Simulation summary

orthorhombic CO2 in #62 by HSE06+D3 (remark: without LO-TO splitting) → highest optical phonon frequency at Γ 2479 cm⁻¹ [expt.: CO2 (alpha-CO2 (cubic), Pa-3): highest zone-centre phonon 2344 cm⁻¹ (film, 65 K, infrared transmission spectroscopy)]
Co2NiIn in P4/mmm by HSEsol (remark: without LO-TO splitting) → highest optical phonon frequency at Γ 255 cm⁻¹
hexagonal Ba2In in #189 by WC (remark: without LO-TO splitting) → highest optical phonon frequency at Γ 113 cm⁻¹
tetragonal Ag2BaGaSe4 in #121 by DFT-PBEsol (remark: without LO-TO splitting) → highest optical phonon frequency at Γ 240 cm⁻¹